{"formula": "sapphire (Al2O3)", "case": "Sn_{Al} defect, charge 0, spin 1/2, about C3 symmetry, nucleus: Al with 6 O at 1.85 to 2.01 Å, 4.94 Å from the atom with the most spin, mean of 3 alike", "xc": "hybrid DFT (HSE06)", "remark": "this charge is never the stable one; the isotropic part lacks core polarization", "isotropic ²⁷Al HFCC [MHz]": 3.80, "axial part b of the aluminum-27 hyperfine interaction (A∥ = A_iso + 2b) [MHz]": 0.23}
{"formula": "Cu", "sg": "Fm-3m", "case": "(100) facet, 16.1 Å thick slab, relaxed (1×1) surface, cleaved between atomic layers 1.79 Å apart", "xc": "DFT (r2SCAN)", "WF [eV]": 4.55, "measured": "work function 4.65 eV (fcc, (100) face, UPS)"}
{"formula": "gas-phase reaction Al(CH3CH(CH3)O)(CH3)2 + SiH3NHSiH3 → Al(N(SiH3)2)(CH3)2 + CH3CH(CH3)OH", "case": "second reactant: a molecular model of an imide bridge; surface modeled: silicon nitride", "xc": "transition-state theory with Eckart tunneling on ωB97M-V//ωB97X-D3(BJ)", "remark": "not checked against measurements; overstated, as the saddle lies below the reactants", "base-10 logarithm of the limiting high-pressure rate constant k∞ in cm³ molecule⁻¹ s⁻¹ at 100 °C": -14.5, "base-10 logarithm of the limiting high-pressure rate constant k∞ in cm³ molecule⁻¹ s⁻¹ at 200 °C": -14.2, "base-10 logarithm of the limiting high-pressure rate constant k∞ in cm³ molecule⁻¹ s⁻¹ at 300 °C": -14.5, "base-10 logarithm of the limiting high-pressure rate constant k∞ in cm³ molecule⁻¹ s⁻¹ at 400 °C": -14.7}
{"formula": "H on S's site in free-standing monolayer 2H-MoS2", "xc": "r2SCAN+rVV10", "remark": "a lower bound, as the guest's own compounds aren't counted; not checked against measurements", "formation energy at q = 0 under molybdenum-rich conditions with H2 gas as the hydrogen source [eV]": 1.22, "formation energy at q = 0 under sulfur-rich conditions with H2 gas as the hydrogen source [eV]": 2.61}
{"formula": "gas-phase reaction Ti(OEt)4 + H2S → Ti(OEt)3(SH) + EtOH", "xc": "ωB97M(2)//PBE0-D3(BJ)", "remark": "not checked against measurements; the saddle lies below the separated products; the barrier from the reactants' complex may be much higher", "single-step enthalpy barrier at 298 K from separated reactants [kJ/mol]": 23.2}
{"formula": "N2H4* dissociation to 2 NH2* on the Rh(111) surface covered with 2.0 CH2CHCH2 per nm²", "case": "periodic surface cell of 1.01 square nanometres", "xc": "rev-vdW-DF2", "remark": "this method missed its lab check on clean surfaces' barriers", "activation energy from the adsorbed reactant [eV]": 0.32, "reverse Ea relative to isolated adsorbed products [eV]": 1.80, "ETS(covered) − ETS(clean), both relative to the gas phase [eV]": 0.30}
{"formula": "gas-phase reaction MoCp2Cl2 → MoCpCl2 + Cp", "xc": "a collision-limit estimate on CCSD(T)//PBE0-D3(BJ) with Lindemann falloff", "remark": "not checked against measurements; the products need a change of spin", "log k upper limit (base 10, k in s⁻¹) at 300 °C and 100 Pa N2": -3.8}
{"formula": "a free-standing (100) film of 6 cation layers cut from brookite (Pbca) TiO2", "case": "indexed on a 9.2 × 5.4 × 5.1 Å cell, at -2% biaxial strain, bare", "xc": "r2SCAN+rVV10", "remark": "not checked against measurements", "cation Bader charge averaged over cation layer 1 on both sides (layer 1 = outermost) [e]": 2.24, "cation Bader charge averaged over cation layer 2 on both sides (layer 1 = outermost) [e]": 2.35, "cation Bader charge averaged over cation layer 3 on both sides (layer 1 = outermost) [e]": 2.35}